DFT results

With r2SCAN, we obtain for PtIrTi (space group P6₃/mmc, no. 194) a mean atomic volume of 14.9 Å3/atom.
Calculations on Ta5VCr2 (space group I4/mmm) with r2SCAN yield a mean atomic volume of 15.8 Å3/atom.
With PET-OMAD-S (machine-learned potential), we obtain for ordered Hf₀.₂₅Zr₀.₇₅Se₂ (space group P1, no. 1) a mean atomic volume of 22.4 Å3/atom.
Calculations on AlNiCu₂Te₄ (space group I4̄2m, no. 121) with r2SCAN yield a mean atomic volume of 25.6 Å3/atom.
With HISS, we obtain for WHf₅ (space group Cmmm, no. 65) a mean atomic volume of 21.6 Å3/atom.
With PBEsol, we obtain for Ti2NbMoC4 (space group R-3m) a mean atomic volume of 10.2 Å3/atom.
With PET-OMat-S (machine-learned potential), we obtain for PbLa (space group I4₁/amd, no. 141) a mean atomic volume of 32.5 Å3/atom.
Calculations on LaPd2Rh2Hg (space group Imm2) with BEEF-vdW yield a mean atomic volume of 19.1 Å3/atom.
With PET-MAD-S 1.6 (machine-learned potential), we obtain for CuAg₅ (space group Cm, no. 8) a mean atomic volume of 16.5 Å3/atom.
With BEEF-vdW, we obtain for Sb₂Te₂Se (space group Cm, no. 8) a mean atomic volume of 33.6 Å3/atom. As measured, Sb2Te2Se (R-3m) has a volume of 30.32 Å³/atom (302 K, diffraction).
With MACE-MPA-0 (machine-learned potential), we obtain for Ir₇CoRu₄ (space group C2, no. 5) a mean atomic volume of 14.0 Å3/atom.
Calculations on ordered Sn₀.₅Ge₀.₅O₂ (space group Cmmm, no. 65) with r2SCAN yield a mean atomic volume of 10.7 Å3/atom.